Benchmark for BaZnF4 (Cmc21)

Volume
- calculated, SCAN: 14.64 Å³/atom
- calculated, revPBE+D3: 15.62 Å³/atom
- calculated, MACE-MPA-0 (machine-learned potential): 15.97 Å³/atom
- calculated, DFT-PBEsol: 14.75 Å³/atom
- calculated, DFT-PBE: 15.66 Å³/atom
- calculated, vdW-DF3-opt2: 14.85 Å³/atom
- calculated, LAK: 15.04 Å³/atom
- calculated, r²SCANh: 14.74 Å³/atom
- calculated, DFT-HSE06: 15.23 Å³/atom
- calculated, revTPSS: 15.16 Å³/atom
- calculated, PBE0: 15.2 Å³/atom
- calculated, r²SCAN+D3: 14.62 Å³/atom
- calculated, DFT (LDA): 13.89 Å³/atom
- calculated, DFT-r2SCAN: 14.82 Å³/atom
- measured: 14.79 Å³/atom (10 K, diffraction)
- measured: 14.87 Å³/atom (200 K, diffraction)
- measured: 14.81 Å³/atom (100 K, diffraction)
- measured: 14.93 Å³/atom (290 K, diffraction)

Polarization
- calculated, r²SCAN+rVV10, at 0 K, by one route: 9.2 μC/cm²
- calculated, DFT-r2SCAN: 10.2 μC/cm²
- measured: 9.7 μC/cm² (spontaneous polarisation)